DFT results

According to AM05, L12 Pt₃Mn (space group Pm3̄m) ((111) plane strained biaxially by +2%) has a volume of 14.8 Å³ per atom. Measurements on unstrained Pt3Mn (Pm-3m) find a volume of 14.80 Å³/atom (diffraction).

At the TM level, rhombohedral ordered Sn₀.₄Ge₀.₂Si₀.₄ (space group R3̄m) shows a density of states within about 0.2 eV of the Fermi level of 0.153 states/eV per atom.